At the r²SCAN+rVV10 level, (H3O)4HfIrF12 (space group P-1) shows a volume per atom of 9.7 Å³ per atom. At the HSE06 level, Mg2CdS3 (space group Fdd2) shows an E_form of -1.30 eV atom⁻¹. At the r²SCAN level, Mg3 Pt1 (space group P63/mmc) shows a volume per atom of 18.9 Å³ per atom. In the lab, Mg3 Pt1 (P63/mmc) shows a volume of 18.87 Å³/atom (diffraction). At the HSE06 level, Ca1 Cs2 F4 (space group I4/mmm) shows a theoretical direct band gap of 8.47 eV. At the r²SCAN level, the (110) Cd2 O7 V2 surface (space group C2/m) shows a γ_surf of 0.53 J/m^2. According to r²SCAN0, Ba23 O32 Sr8 V1 (space group P4/mmm) (remark: the magnetic order is undecided) has a net magnetization of 0.05 Bohr magnetons per atom. At the r²SCAN level, the V_S (q = 0) defect in Cd3 Mg1 S4 (space group P-43m) shows a vacancy-induced change in total magnetic moment of 0.00 μ_B. At the r²SCAN level, C in dilute solid solution in Hf1 N6 Ti4 (space group Cmcm) shows an enthalpy of solution of C substituting for N of 1.95 eV, an E_sol(C_N) at the solubility limit of 2.26 eV and a volume change per C atom substituting for N of 1.3 Å^3. At the r²SCAN+U level, Hf2 O6 Sn1 (space group C2/m) shows a shear modulus of elasticity of 108 GPa and a Young's modulus of elasticity of 280 GPa. At the r²SCAN+rVV10 level, the V_Te (q = 0) defect in Cd1 Ga1 Sb1 Te1 (space group R3m) (in the tellurium-rich limit) shows a ΔE_f of 2.18 eV. According to the study of adsorption in HSE06+D4 (starting from r²SCAN+rVV10's structures), the (112) As1 In2 P1 surface (space group P-4m2) has an energy change on oxygen adsorption using the HSE06 hybrid functional with Grimme's D4 dispersion of 0.99 eV, an energy change on sulfur adsorption using the HSE06 hybrid functional with Grimme's D4 dispersion of 0.12 eV and a HSE06-D4 adsorption energy of O relative to that of S of 0.873 eV. At the r²SCAN+rVV10 level, K1 O1 Tl1 (space group C2/m) shows a B_0 of 28 GPa.